| Compound | Symmetry | Case | experiment | Functional | Remark | Calculated band gap [eV] |
|---|---|---|---|---|---|---|
| T2-phase sodium niobate | - | - | NaNbO3 (Pbcm): band gap 3.48 eV | HSE06@PBE | - | 3.58 |
| In1 Pb1 Te1 | R-3m | - | - | MS2 | - | 0.00 |
| tetragonal WO3 | P4/ncc | - | WO3 (P21/c): band gap 2.8 eV (approximate) | HSE06@PBE | - | 2.39 |
| La1 Te6 Y1 | Amm2 | +2.4% isotropic strain within the (001) plane | - | DFT (PBE) | - | 0.00 |
| O4 Si1 Sn1 | P2 | pressure: 6 GPa | - | HSE06@PBE | - | 3.67 |
| S4 V1 Zr1 | P-6m2 | +0.5% isotropic strain within the (0001) plane | - | DFT-LDA | - | 0.00 |
| B3 Ga1 N2 P2 | P-6m2 | - | - | vdW-DF-cx | - | 0.71 |
| Ag3 Al2 Cu3 | Pm | - | - | DFT (PBE) | - | 0.00 |
| Mg1 O2 Zn1 | R-3m | +3% [0001] uniaxial strain | Mg0.5Zn0.5O (alloy): band gap 4.5 eV (film, metastable solid solution) | optB88-vdW | - | 2.38 |
| Al1 As2 Ga1 | P3m1 | - | - | PBE0@PBE | - | 2.13 |
| Ge3 Si1 | P-6m2 | +3% [0001] uniaxial strain | - | GFN1-xTB (tight binding) | doubtful: the gap is so narrow that the bands may be crossed or inverted | 0.09 |
| antimony | Pm-3m | pressure: 0.5 GPa | Sb (amorphous) at ambient pressure: band gap 0.1 eV | AM05 | - | 0.00 |
| gallium | Cmce | -1.6% [010] uniaxial strain | unstrained Ga (Cmce): band gap 0 eV (a metal, no gap) | DFT (r2SCAN) | - | 0.00 |
| wurtzite GaN | P63mc | at 9 GPa | GaN (wurtzite, P63mc) at ambient pressure: band gap 3.5 eV | GW (G0W0 from PBE) | - | 3.23 |
| Mo1 N2 W1 | P-6m2 | +2.4% isotropic strain within the (0001) plane | - | DFT (PBEsol) | - | 0.00 |
| Pd1 Si2 Ti1 | Pmc21 | +3% isotropic strain within the (001) plane | - | DFT (PBEsol) | - | 0.00 |
| Se3 Sn1 Te1 Zr1 | - | atomically thin sheet, biaxial in-plane strain ε = -1.5% | - | r²SCAN+rVV10+SOC | - | 0.00 |
| Si | C2/m | -0.8% biaxial strain in the (001) plane | unstrained Si (Fd-3m): band gap 1.11 eV (300 K) | DFT (PBE) | - | 0.33 |
| GeIn2S2Te2 | R3m | at 1.5 GPa | - | DFT-LDA | - | 0.00 |
| cuprous oxide | Pn-3m | pressure: 6 GPa | Cu2O (Pn-3m) at ambient pressure: band gap 2.12 eV (300 K) | LDA (VWN) | - | 0.70 |
| InB3N4 | P-43m | - | - | GW (G0W0 from PBE) | - | 4.56 |
| K4 O4 Pb1 | P-1 | - | - | HSE06@PBE | - | 3.28 |
| germanium monoxide | P4/nmm | - | - | DFT-LDA | - | 0.71 |
| L12 NbRu3 | Pm-3m | pressure: 7.5 GPa | NbRu3 (phase not stated) at ambient pressure: band gap 0 eV (a metal, no gap) | DFT (r2SCAN) | - | 0.00 |